r2SCAN+rVV10 predicts that KTaN2 (P4/nmm, no. 129) has a bulk elastic modulus of 86 GPa. r2SCAN predicts that TlV8Se14S2 (P2/m, no. 10) has a bulk elastic modulus of 19 GPa. r2SCAN predicts that thallium hexafluorosilicate (Tl2SiF6) (P-3m1, no. 164) has a bulk elastic modulus of 31 GPa. r2SCAN gives ordered HfGa0.5Al0.5 (C2/m, no. 12) a bulk elastic modulus of 126 GPa. r2SCAN gives NaLi4H5 (R-3m) a bulk elastic modulus of 33 GPa. r2SCAN+rVV10 gives GaGeSb (P-3m1, no. 164) a bulk elastic modulus of 58 GPa. r2SCAN predicts that CuNi2Te2 (Pmm2, no. 25) has a bulk elastic modulus of 86 GPa. r2SCAN gives Rb4Sr2Ta3NbO14 (Amm2) a bulk elastic modulus of 96 GPa. r2SCAN gives LiSm2SbO6 (P21/c) a bulk elastic modulus of 118 GPa. r2SCAN+rVV10 gives pyrochlore lutetium pyrogermanate (Fd-3m, no. 227) a bulk elastic modulus of 231 GPa. r2SCAN predicts that ScZr2Al (P4/mmm, no. 123) has a bulk elastic modulus of 89 GPa. r2SCAN+rVV10 predicts that ordered MoTe1.5Se0.5 (R3m, no. 160) has a bulk elastic modulus of 42 GPa. r2SCAN predicts that Ca6Au2Si9 (Fmm2, no. 42) has a bulk elastic modulus of 67 GPa. r2SCAN predicts that D022 VNi3 (I4/mmm) has a bulk elastic modulus of 241 GPa. r2SCAN+rVV10 gives CdBe4Te5 (Pmn21, no. 31) a bulk elastic modulus of 56 GPa. r2SCAN+rVV10 gives K2HgB3CN2 (C2, no. 5) a bulk elastic modulus of 51 GPa. r2SCAN+rVV10 gives HfNb3Se2 (P4mm, no. 99) a bulk elastic modulus of 76 GPa. r2SCAN+rVV10 gives Be2InPN4 (I-42m, no. 121) a bulk elastic modulus of 208 GPa. r2SCAN predicts that dysprosium oxide (Dy2O3) (R-3c, no. 167) has a bulk elastic modulus of 154 GPa. Measurements on Dy2O3 (Ia-3) find a bulk modulus of 150.6 GPa (polycrystal, sonic resonance). r2SCAN gives Cr2Te4O11 (P21, no. 4) a bulk elastic modulus of 59 GPa. r2SCAN gives Rh4Sb3Te5 (R3, no. 146) a bulk elastic modulus of 109 GPa. r2SCAN predicts that ScCu3As2 (P-3m1, no. 164) has a bulk elastic modulus of 112 GPa. r2SCAN gives Sc4Te4Se (I4/m, no. 87) a bulk elastic modulus of 55 GPa. r2SCAN+rVV10 predicts that CsNb16Si4Te16 (C2/m, no. 12) has a bulk elastic modulus of 32 GPa. r2SCAN gives MgTi2O3 (R-3m, no. 166) a bulk elastic modulus of 223 GPa. r2SCAN+rVV10 predicts that MgZn2BeTe4 (I-42m, no. 121) has a bulk elastic modulus of 50 GPa. r2SCAN+D4 predicts that Li3Zr2Ir4Te12 (P2/m) has a bulk elastic modulus of 45 GPa. r2SCAN predicts that ordered Ti2W0.5Mo0.5Bi (P4/mmm, no. 123) has a bulk elastic modulus of 141 GPa. r2SCAN predicts that Ni3Pd2Si5 (P21/c, no. 14) has a bulk elastic modulus of 168 GPa. r2SCAN predicts that Cd3SeS2 (Immm, no. 71) has a bulk elastic modulus of 78 GPa. r2SCAN+rVV10 predicts that CdIn2GeN4 (P-42m, no. 111) has a bulk elastic modulus of 154 GPa. r2SCAN gives Ba4Al6O12Te (I-43m, no. 217) a bulk elastic modulus of 90 GPa.